compound & space group & case & experiment & method & remark & result \\
\hline
SrCaAuSb & F-43m & ε = +1.5% along [100], all other strain components zero & - & DFT-HSE06 & without LO-TO splitting & top zone-centre optical mode 148 cm⁻¹ \\
Fr2AsOClF4 & I4mm & - & - & DFT-PBEsol & doubtful: the cell and its end members may not have kept one structure & alloy formation enthalpy from the I4mm parent compounds Fr2AsOF5 and Fr2AsOCl5 25.76 meV/atom \\
MgZnO2 & P-6m2 & biaxial ε∥ = +3%, (10-10) plane & - & rigid-ion Morse (force field) & - & strain energy per atom 8.510 meV/atom; mean biaxial stress (tension positive) 3.958 GPa \\
Ga4Si3GeTe4 & Cm & - & - & r²SCAN+rVV10 & - & calculated band gap 0.72 eV \\
Ca4BiSe2I & I4/mmm & - & - & DFT (LDA) & - & elastic Debye temperature θD 266.3 K \\
Co2Pt8ZnCd & I4/mmm & at 10 GPa & - & DFT-r2SCAN & without LO-TO splitting & top zone-centre optical mode 264 cm⁻¹ \\
Na2CN2 & C2/m & - & - & DFT-HSE06 & - & calculated smallest valence-to-conduction band gap at the same k-point 4.419 eV \\
CuSeO3 & P-1 & external pressure of 6 GPa & CuSeO3 (monoclinic, P21/c) at ambient pressure: ordered moment 0.46 μB (for Cu, 1.5 K, neutron diffraction) & HSE06+D3(BJ) & not the ground state & maximum atom-resolved spin moment 0.757 μB \\
NbO-type WN & - & - & WN (P-6m2): volume 10.23 Å³/atom (diffraction) & DFT-HSE06 & - & cell volume per atom 11.4 Å3/atom \\
Ir2NiAg2 & R-3m & - & - & PET-OMat-S (machine-learned potential) & - & formation enthalpy 0.24 eV/atom \\
ReFe4 & I4/mmm & - & - & DFT-PBEsol & - & polycrystalline shear wave velocity 3.022 km s⁻¹; elastic Debye temperature θD 443.5 K \\
HfTiSi & I4/mmm & - & - & DFT-r2SCAN & - & ρ × λ parallel to the c axis 12.90 10⁻¹⁶ Ω m²; total-energy difference E − E_P-62m 41.41 meV/atom \\